Formula, Symmetry, measured, Method, Volume [A^3/atom]
Y5IrSn3, P6_3/mcm, -, DFT (r2SCAN), 26.8
Sr2CoRuO6, P4/mbm, -, DFT (PBEsol), 11.4
MgS, R3m, MgS (Fm-3m): volume = 17.61 Å³/atom (diffraction), HSE06+D3, 21.8
Ni2CuZn2Pb, P4/nmm, -, DFT (r2SCAN), 15.2
monoclinic Mg2B2O5, -, volume = 9.51 Å³/atom (diffraction), DFT (r2SCAN), 9.5
Sc10Ru2Sn5, Cm, -, DFT (r2SCAN), 22.2
Li2Al7O2N6F, I-4m2, -, DFT (r2SCAN), 10.3
PbSn3O8, C2/c, -, r2SCAN+rVV10, 12.2
LaCoAl, P4/nmm, -, DFT (r2SCAN), 22.3
MgScHfN3, C2/m, -, DFT (r2SCAN), 11.3
BaB5C2N2H3, Cmc2_1, -, hybrid DFT (HSE06), 10.1
MgGeAs2, I-42d, -, hybrid DFT (HSE06), 24.7
ZnTiO3, Fddd, -, hybrid DFT (HSE06), 11.0
Sc2ZrNi2CuSn3, Imm2, -, DFT (r2SCAN), 19.4
Ga9Ge2SiBiAs5, C2, -, DFT (r2SCAN), 23.6
Ni3Al2Sb2, R-3m, -, DFT (PBEsol), 16.4